First-principles data

Crystal	Symmetry	Case	Method	Remark	Result	experimental value
Cs<sub>2</sub>GeCl<sub>3</sub>Br	No. 107	-	GW (G0W0 from HSE06)	-	calculated E<sub>gap</sub> 3.15 eV	-
γ′-Co<sub>4</sub>N	-	+1% [001] uniaxial strain	MS-PBEl	-	electronic DOS in a window of about ±0.2 eV centered on the Fermi energy 0.966 states/eV per atom; DOS spin polarization near E<sub>F</sub> -76.75 %; max. atomic spin moment m<sub>s</sub> 2.034 μB	Co4N (Pm-3m): ordered moment 1.75 μB (film, for Co, 17 K, polarised neutron reflectivity at 0.5 T)
AgIn<sub>4</sub>AlSe<sub>8</sub>	No. 111	-	r2SCAN meta-GGA	-	E<sub>f</sub> -0.70 eV per atom	-
Na<sub>2</sub>TaVS<sub>4</sub>	No. 174	-	HSE06 hybrid DFT	-	relative energy E<sub>rel</sub> (reference: P-6m2 ordering) -6.389 meV per atom	-
C<sub>3</sub>H<sub>5</sub>NO<sub>2</sub>	No. 2	-	rev-vdW-DF2	doubtful: it includes the strain energy of another functional's geometry	E<sub>f</sub> -0.48 eV per atom	-
MnFe<sub>3</sub>P<sub>4</sub>	No. 25	-	HISS	-	electronic DOS in a window of about ±0.2 eV centered on the Fermi energy 0.313 states/eV per atom	-
Li<sub>2</sub>CaNb<sub>2</sub>O<sub>7</sub>	No. 139	-	GW (G0W0 from r²SCAN)	-	calculated E<sub>gap</sub> 2.99 eV	-
PtCu3	P4/nmm	-2.4% biaxial strain in the (001) plane	r2SCAN meta-GGA	-	calculated E<sub>gap</sub> 0.00 eV	unstrained PtCu3 (disordered fcc (A1), Fm-3m): band gap 0 eV (metallic, no gap)
ScZr2Rh4Zn	R-3m	-	DFT (PBEsol)	-	calculated E<sub>gap</sub> 0.00 eV	-
Hf<sub>4</sub>MoSi<sub>3</sub>	No. 140	(110)-plane biaxial strain: +1.6%	DFT (PBEsol)	-	average volume per atom 17.4 Å³/atom	-
IrGe<sub>4</sub>	No. 152	+2% [11-20] uniaxial strain	optB86b-vdW	-	electronic DOS in a window of about ±0.4 eV centered on the Fermi energy 0.239 states/eV per atom	-
Mg<sub>2</sub>Co<sub>2</sub>Ga<sub>3</sub>	No. 12	(001)-plane biaxial strain: -2%	PET-OMat-S (machine-learned potential)	-	E<sub>strain</sub> 4.881 meV per atom; mean biaxial stress (tension positive) -2.569 GPa	-
ZnRhCl6	R-3	-	AM05	doubtful: it includes the strain energy of another functional's geometry	E<sub>f</sub> -0.61 eV per atom	-
Nb<sub>5</sub>IrGa<sub>2</sub>	No. 139	-	r2SCAN meta-GGA	-	theoretical density 9.923 g cm⁻³; mean distance to the closest neighbouring atom 2.790 angstrom; unit-cell parameter a 4.775 angstrom; c lattice constant 11.69 angstrom; average Nb-site bond length (14 nearest neighbors) 2.983 angstrom	-
Li<sub>2</sub>CN<sub>2</sub>	No. 139	(001)-plane biaxial strain: -0.5%	r2SCAN meta-GGA	-	average volume per atom 11.6 Å³/atom	unstrained Li2CN2 (I4/mmm): volume 11.78 Å³/atom (diffraction)
CsAuTe	No. 63	-	N12	doubtful	effective mass of electrons 0.49 m₀	-
NbOBr<sub>2</sub>I	No. 5	-	GW (G0W0 from HSE06)	-	calculated E<sub>gap</sub> 2.76 eV	-
CdHg<sub>2</sub>ZnS<sub>4</sub>	No. 42	-	HSE06 hybrid DFT	-	calculated E<sub>gap</sub> 1.40 eV	-
Zr<sub>2</sub>ScFe<sub>2</sub>Cu	No. 107	(110)-plane biaxial strain: +1.2%	DFT (PBEsol)	-	electronic DOS in a window of about ±0.4 eV centered on the Fermi energy 0.748 states/eV per atom; E<sub>strain</sub> 3.274 meV per atom; mean biaxial stress (tension positive) 2.989 GPa	-
GeSnTe<sub>2</sub>	No. 123	applied [001]–[110] shear of +4.5%	PET-OMat-S (machine-learned potential)	-	E<sub>strain</sub> 2.386 meV per atom; shear stress τ 0.554 GPa	-
CaNi<sub>5</sub>	No. 191	-	SevenNet-0 (machine-learned potential)	-	E<sub>f</sub> -0.12 eV per atom	-
C<sub>3</sub>H<sub>3</sub>N<sub>3</sub>S<sub>3</sub>	No. 2	-	DFT-LDA	-	average volume per atom 12.0 Å³/atom	volume 13.54 Å³/atom (173 K, diffraction)
LiLa<sub>2</sub>AuO<sub>2</sub>Te<sub>2</sub>	No. 115	constrained to the LiLa<sub>2</sub>AuO<sub>2</sub>Se<sub>2</sub> lattice	RS-DDH	-	calculated E<sub>gap</sub> 2.06 eV	-
WIr<sub>2</sub>Co	No. 139	moments aligned in the same direction	MS1	-	net spin moment 0.49 μB/atom	-